Computed values

PET-MAD-S 1.6 (machine-learned potential) gives B3 MgO a volume per atom of 11.9 Å^3/atom. In experiments on MgO (Fm-3m), the volume is 9.44 Å³/atom (diffraction).
HSE06@PBE gives hexagonal InAlO₃ (space group P6₃/mmc) a calculated E_g^dir of 4.382 eV.
r²SCAN+D3(BJ) predicts that tetragonal LiInO₂ (space group P4/mmm) has a near-Fermi-level density of states (DOS, window half-width ≈ 0.2 eV) of 0.068 states/eV per atom.
PBE gives In2Al3N5 (space group R-3m) (+2.4% biaxial strain in the (0001) plane) a lattice strain perpendicular to the (0001) planes of -0.772 %.